DFT results

Calculations on BaZnAsF (space group P4/nmm) (on the lattice of BaZnPF) with PBEsol+D3 yield a calculated E_gap of 0.32 eV.
Calculations on half-Heusler ScNiSb with GGA-PBE yield a calculated E_gap of 0.29 eV. Experimentally, ScNiSb (F-43m) has a band gap of 0.38 eV (Arrhenius fit of resistivity).
Calculations on HgZnSe2 (space group P3m1) (on the lattice of HgZnS2) with LDA yield a calculated E_gap of 0.00 eV.
Calculations on GeSiO4 (space group F-43m) with AM05 yield a calculated E_gap of 3.90 eV.
With HSE, we obtain for Hf2ZrTiO8 (space group R3m) (at 8 GPa) a calculated E_gap of 3.62 eV.
Calculations on stannite Cu2ZnGeSe4 (space group I-42m) (at 4 GPa) with GGA-PBE yield a calculated E_gap of 0.00 eV. In experiments on Cu2ZnGeSe4 (phase not stated) at ambient pressure, the band gap is 1.57 eV (300 K, direct, average or recommended value).
Calculations on WTeO6 (space group Fm-3m) with GGA-PBE yield a calculated E_gap of 0.26 eV.
With mBJ+SOC, we obtain for K2Sn2Se5 (space group C2/c) (at 4.5 GPa) (remark: doubtful: the k-points may have missed a band edge, or a crossing of bands) a calculated E_gap of 1.45 eV.
Calculations on ilmenite-type sodium metaniobate (space group R-3) (-2% uniaxial strain along [11-20]) with GLLB-SC yield a calculated E_gap of 6.60 eV. In the lab, NaNbO3 (Pbcm) shows an optical gap of 3.5 eV (at an unstated temperature, by electron energy-loss spectroscopy, on a polycrystal).
With HSE06@PBE, we obtain for WSSe (space group P3m1) a calculated E_gap of 1.09 eV. Measurements on WSSe (P3m1) find an optical gap of 1.9 eV (film, 1 layer, 0 K, photoluminescence).
With optB88-vdW, we obtain for Zr8CN7 (space group C2/m) (+2.4% uniaxial strain along [100]) a calculated E_gap of 0.00 eV.
With mBJ, we obtain for BeCd2ZnSe4 (space group Pm) (+1.5% biaxial strain in the (100) plane, other dimensions held) a calculated E_gap of 2.18 eV.
Calculations on brannerite-type zinc metavanadate (at 2 GPa) with HSE yield a calculated E_gap of 3.50 eV. In the lab, ZnV2O6 (C2/m) at ambient pressure shows a band gap of 2.09 eV (powder, diffuse reflectance).
Calculations on SiGe (space group P3m1) with GGA-PBEsol yield a calculated E_gap of 0.52 eV. In the lab, Si0.5Ge0.5 (alloy, amorphous) shows an optical gap of 1.45 eV (film, hydrogenated a-Si,Ge:H, about 50 at.% Ge, glow discharge, Tauc plot).
Calculations on CaFe4O8 (space group R-3m) with GGA-PBE yield a calculated E_gap of 0.00 eV.
Calculations on TiVO4 (space group Pc) (-3% biaxial strain in the (010) plane) with GGA-PBEsol yield a calculated E_gap of 0.00 eV.
Calculations on a sheet of indium(II) sulfide with PBE0@PBE yield a calculated E_gap of 3.47 eV.
With r²SCAN+rVV10, we obtain for Ti2SSe3 (space group P3m1) (on the lattice of Mo2SSe3) a calculated E_gap of 0.00 eV.
With r²SCAN+D3(BJ), we obtain for Ga3AlSb4 (space group R3m) (-2% uniaxial strain along [0001]) a calculated E_gap of 0.41 eV.
Calculations on InGaAlN3 (space group P3m1) (-0.75% biaxial strain in the (0001) plane) with GGA-PBE yield a calculated E_gap of 0.73 eV.
Calculations on LuPdIn (space group P-62m) (-1% biaxial strain in the (0001) plane) with r²SCAN+SOC yield a calculated E_gap of 0.00 eV.
With r²SCAN, we obtain for Cd2ZrTiO4S2 (space group I4mm) a calculated E_gap of 1.29 eV.
Calculations on HfAuGe (space group P-62m) (at 2 GPa) with LAK yield a calculated E_gap of 0.00 eV.
Calculations on Sr2ZrSnO6 (space group I4/m) (-0.8% uniaxial strain along [001]) with GGA-PBEsol yield a calculated E_gap of 4.13 eV.
Calculations on AlNbO4 (space group P-4m2) with GW (G0W0@PBEsol) yield a calculated E_gap of 3.70 eV.
Calculations on LiI (space group Fm-3m) (-2% biaxial strain in the (001) plane) with GLLB-SC yield a calculated E_gap of 6.95 eV. Experimentally, unstrained LiI (Fm-3m) has a band gap of 5.9 eV.
With GFN1-xTB (tight binding), we obtain for Zr3TiSe8 (space group Pmm2) (remark: doubtful: it relaxed to a cell whose proportions differ from the given one's by over 8%) a calculated E_gap of 0.21 eV.
With GGA-PBE, we obtain for a sheet of Hf3TiS8 (+1% biaxial strain in its plane) a calculated E_gap of 0.66 eV.
Calculations on Ge3Si3N8 (space group C2) with LDA yield a calculated E_gap of 2.98 eV.
With HSE06@PBE, we obtain for Hf2ZrS6 (space group P-3m1) a calculated E_gap of 1.69 eV.
With HSE06@PBE, we obtain for a sheet of GeSb2S2Te2 (remark: doubtful: the step to a band edge, which was taken from another method's bands, may not hold here) a calculated E_gap of 0.42 eV.
Calculations on Ga3N2P (space group P63mc) (at 1.5 GPa) with GGA-PBEsol yield a calculated E_gap of 0.00 eV.